First-principles data

Task: estimate the r2SCAN result for Sc2CS (R3m) (-1% biaxial strain in the (0001) plane).
Answer: cell parameter a 3.396 Å, lattice constant c 18.29 Å, ρ 3.655 g/cm3, average nearest-neighbour interatomic distance 2.400 Å, shortest Sc–neighbor distance in the first coordination shell 2.308 Å and maximum first-shell bond length around scandium 2.336 Å

Task: estimate the r2SCAN+D3(BJ) result for B1 Ga1 N1 P1 (P3m1) (at 6 GPa).
Answer: average volume per atom 11.5 Å³ per atom

Q: What does vdW-DF-C09 give for the Ta-Pd compound Ta₃Pd (Pm3̄n)?
A: The lowest zone-center optical phonon frequency (negative if imaginary) is 86.91 1/cm.

Q: What does HSE06 give for NiAs-type SnCu (+2% biaxial strain in the (0001) plane) (remark: doubtful)?
A: The energy difference ΔE with respect to the unstrained lattice is 8.390 meV/atom.

Q: What does r2SCAN give for the magnesium vanadium selenide MgV₂Se₄ (C2/m) (remark: doubtful: a missing or small moment may come from starting with too little spin, or none)?
A: The average volume per atom is 19.2 Å³ per atom.

Task: estimate the PET-OMAD-S (machine-learned potential) result for Cd1 S3 Te1 Zn3 (Cm) (+1.5% uniaxial strain along [100]).
Answer: lowest zone-center optical phonon frequency (negative if imaginary) 34.51 1/cm

Task: estimate the PBEsol result for C2 N2 Nb3 W1 (Pmm2).
Answer: average volume per atom 10.6 Å³ per atom

Task: estimate the PET-OMAD-S (machine-learned potential) result for the Mg-Hf-In compound MgHf₂In (Fm3̄m).
Answer: average volume per atom 20.7 Å³ per atom

Task: estimate the PBEsol result for Ca1 Se2 Sn1 Sr2 Te2 (P2/m).
Answer: bulk elastic modulus 43 GPa

Q: What does PBEsol give for As1 Mo6 Si1 (Pm3̄)?
A: The electronic DOS in a window of about ±0.2 eV centered on the Fermi energy is 0.498 states/eV per atom, the Hill shear modulus is 123.2 GPa, the Young's modulus E in the Hill approximation is 319.5 GPa, the single-crystal elastic constant C11 is 466.5 GPa, the single-crystal elastic constant C12 is 160.1 GPa and the single-crystal elastic constant C44 is 106.4 GPa.

Task: estimate the MACE-MPA-0 (machine-learned potential) result for BaLu2Se3 (P-3m1).
Answer: lowest zone-center optical phonon frequency (negative if imaginary) 60.92 1/cm

Task: estimate the PBEsol result for Au1 Cd1 Cu1 Si1 Te4 (I4̄) (remark: without LO-TO splitting).
Answer: highest-frequency Γ mode without LO–TO splitting 337 1/cm

Q: What does r2SCAN give for Ag2 Cl6 Ge1 Pb1 (R3)?
A: The cell parameter a is 7.152 Å, the lattice constant c is 18.80 Å, the ρ is 4.236 g/cm3 and the average nearest-neighbour interatomic distance is 2.553 Å.

Q: What does vdW-DF3-opt1 give for the Ti-Cu-Pd-Ga compound Ti₂CuPdGa₂ (P6̄m2)?
A: The calculated band gap is 0.00 eV.

Q: What does r2SCAN give for Fe4RuIrAl6 (I4/mmm)?
A: The electronic DOS in a window of about ±0.4 eV centered on the Fermi energy is 0.562 states/eV per atom, the DOS spin polarization near E_F is -48.79 % and the highest spin magnetic moment among all atomic sites is 1.972 μB.

Task: estimate the HSE06 result for the rubidium vanadium chloride RbVCl₃ (P6₃/mmc) (remark: not the ground state).
Answer: ρ 2.934 g/cm3, average nearest-neighbour interatomic distance 2.709 Å, cell parameter a 7.135 Å, lattice constant c 6.233 Å and average distance from the Rb site to its 12 nearest neighbors 3.684 Å
Experiment gives it a = 7.051, c = 5.985 Å (diffraction).

Task: estimate the r2SCAN+SOC result for Cl4 Cs2 F2 Mn1 (I4/mmm).
Answer: total magnetic moment per atom 0.33 Bohr magnetons per atom

Q: What does PBEsol give for SnSTe (P-6m2) (remark: doubtful: it includes the strain energy of another functional's geometry)?
A: The heat of formation is -0.04 eV/atom.

Q: What does AM05 give for the barium molybdenum oxide Ba₂MoO₄ (I4/mmm)?
A: The electronic DOS in a window of about ±0.2 eV centered on the Fermi energy is 0.392 states/eV per atom.

Q: What does r2SCAN give for V5Au (Cmmm) (remark: without LO-TO splitting)?
A: The highest-frequency Γ mode without LO–TO splitting is 293 1/cm.

Task: estimate the PBEsol result for Al1 As1 In2 P2 (P3m1).
Answer: v_t (polycrystal) 2.774 km/s and θ_D^el 317.0 K

Q: What does DD-r2SCANH give for the scandium gallium aluminum nitride Sc₄GaAl₃N₈ (R3m)?
A: The calculated band gap is 1.37 eV.

Task: estimate the HSE06 result for TaZr2MoP4 (Pmm2) (on the lattice of TaNb2MoP4).
Answer: calculated band gap 0.00 eV

Task: estimate the r2SCAN result for the lead niobium oxide Pb₂Nb₂O₇ (C2/m) (on the lattice of Sn2Nb2O7).
Answer: calculated lowest direct bandgap 3.031 eV

Task: estimate the PBEsol result for zincblende AlAs (F4̄3m) (+1.2% shear strain between [001] and [110]).
Answer: calculated band gap 1.28 eV
Measurements on unstrained AlAs (zinc blende, F-43m) find a band gap of 2.1 eV (photoresponse of surface barrier contact).

Task: estimate the r2SCAN+D4 result for As1 I1 S1 (P2₁/m).
Answer: harmonic average of the effective mass of holes over crystal directions 0.668 m_0

Task: estimate the HSE06 result for the barium magnesium antimonide BaMgSb (I4/mmm).
Answer: single-crystal elastic constant C33 62.20 GPa, single-crystal elastic constant C44 17.87 GPa, Poisson's ratio ν_H in the Hill approximation 0.216, polycrystalline longitudinal elastic wave velocity v_l 3.685 km/s, v_t (polycrystal) 2.219 km/s and θ_D^el 228.2 K

Task: estimate the PET-OMAD-S (machine-learned potential) result for In4Ga3P2As5 (R3m) (remark: without LO-TO splitting).
Answer: highest-frequency Γ mode without LO–TO splitting 322 1/cm

Task: estimate the PBEsol result for SrMgO2 (I41/amd).
Answer: average volume per atom 13.4 Å³ per atom

Q: What does HSE06 give for MoW3 (Immm) (+2% biaxial strain in the (010) plane)?
A: The average volume per atom is 16.1 Å³ per atom.

Q: What does HSE06+D3(BJ) give for Ge1 Sc2 Si1 Te6 (R3)?
A: The lowest zone-center optical phonon frequency (negative if imaginary) is 65.29 1/cm.

Task: estimate the HISS result for pyrite-type SnO2 (Pa-3).
Answer: calculated band gap 4.09 eV
Experimentally, SnO2 (tetragonal, P42/mnm) has a band gap of 3.6 eV.